Computed values

crystal; symmetry; case; theory; result; observed
Ge3SnSe2Te2; P4/mmm; -; HSE06 hybrid DFT; calculated band gap 0.0 eV; -
87R-SiC; R3m; +2.4% biaxial strain in the (11-20) plane; Tersoff (force field); volume 11 Å³ per atom; unstrained SiC (R3m): volume = 10.36 Å³/atom (diffraction)
Cs2Te5; C2/m; at the lattice parameters of Rb2Te5; SCAN; calculated band gap 0.6 eV; -
PtAgRu6; P4/mmm; -; GGA-PBEsol; "density of states within about 0.2 eV of the Fermi level 1.250 states/eV per atom; shear modulus (Hill average) 162.8 GPa; Young's modulus (Hill average) 413.3 GPa; elastic constant C11 467.7 GPa; elastic constant C12 221.0 GPa; elastic constant C13 213.1 GPa"; -
MgMnRu4Ga2; P4/mmm; -; GGA-PBEsol; net moment 0.2 μB per atom; -
BaIrF6; R-3m; +3% uniaxial strain along [11-20], other dimensions held; r2SCAN meta-GGA; "mean distance to the nearest neighbour 2.059 Å; shortest distance from Ir to its first shell of neighbours 1.956 Å; longest distance from Ir to its first shell of neighbours 1.959 Å"; -
Ba2Ca2Hg4BiSb3; Cm; -; GGA-PBEsol; density of states within about 0.4 eV of the Fermi level 0.348 states/eV per atom; -
As2Se3S; Cm; -; HSE06+D3; "density 4.700 g/cm³; mean distance to the nearest neighbour 2.313 Å; lattice constant a 15.31 Å; lattice constant b 3.796 Å; lattice constant c 12.18 Å; β of the conventional cell 123.3 °"; -